Simulation summary

We ran SevenNet-l3i5 (machine-learned potential) on Ti6GaAs (P-6m2) and found that its mean atomic volume is 16.1 A^3/atom.

When RbTe2Se6 (R-3m, #166) is calculated with r²SCAN, the mean atomic volume is 35.2 A^3/atom.

We ran PBEsol on perovskite cesium cadmium fluoride (+1% uniaxial strain along [110]) and found that its mean atomic volume is 17.9 A^3/atom.

When K2ZrWO6 (P4/mmm) is calculated with PBEsol, the mean atomic volume is 13.2 A^3/atom.

We ran MACE-MPA-0 (machine-learned potential) on Ga2AlN3 (Cm, #8) (+0.75% biaxial strain in the (001) plane) and found that its mean atomic volume is 11.5 A^3/atom.

When Zr3MoSi4 (Pm, #6) is calculated with PET-OMat-S (machine-learned potential), the mean atomic volume is 16.8 A^3/atom.

When ordered InP0.5As0.5 (Pm, #6) (+1% biaxial strain in the (001) plane) is calculated with GFN1-xTB (tight binding), the mean atomic volume is 27.5 A^3/atom.

We ran PET-OMat-S+D3(BJ) (machine-learned potential) on NbCoSn (F-43m) (+1.5% biaxial strain in the (001) plane) and found that its mean atomic volume is 17.6 A^3/atom. As measured, unstrained NbCoSn (F-43m) has a volume of 17.57 Å³/atom (diffraction).

We ran r²SCAN on SnGeSi5C5 (Cm, #8) (+1% biaxial strain in the (001) plane) and found that its mean atomic volume is 17.1 A^3/atom.

We ran SevenNet-l3i5 (machine-learned potential) on InGaAl2O6 (Cm) (-3% biaxial strain in the (100) plane) and found that its mean atomic volume is 10.9 A^3/atom.

We ran PBEsol on Pb6O (P-31c) (-3% biaxial strain in the (0001) plane) and found that its mean atomic volume is 25.9 A^3/atom.

We ran PBEsol on EuCd2As2 (P-3m1, #164) and found that its mean atomic volume is 24.0 A^3/atom.

We ran PBE+D3 on chalcopyrite silver gallium sulfide (I-42d, #122) (+3% biaxial strain in the (001) plane) and found that its mean atomic volume is 21.5 A^3/atom. Measurements on unstrained AgGaS2 (I-42d) find a volume of 21.15 Å³/atom (diffraction).

When Cd5ZnS5Se (P2, #3) is calculated with LDA, the mean atomic volume is 23.8 A^3/atom.

We ran PET-OMat-S+D3(BJ) (machine-learned potential) on cubic perovskite rubidium manganese fluoride (-4.5% biaxial strain in the (001) plane) and found that its mean atomic volume is 14.9 A^3/atom.

We ran PBEsol on AuAlHf2O6 (Pmm2) (at 5 GPa) (remark: doubtful) and found that its mean atomic volume is 12.5 A^3/atom.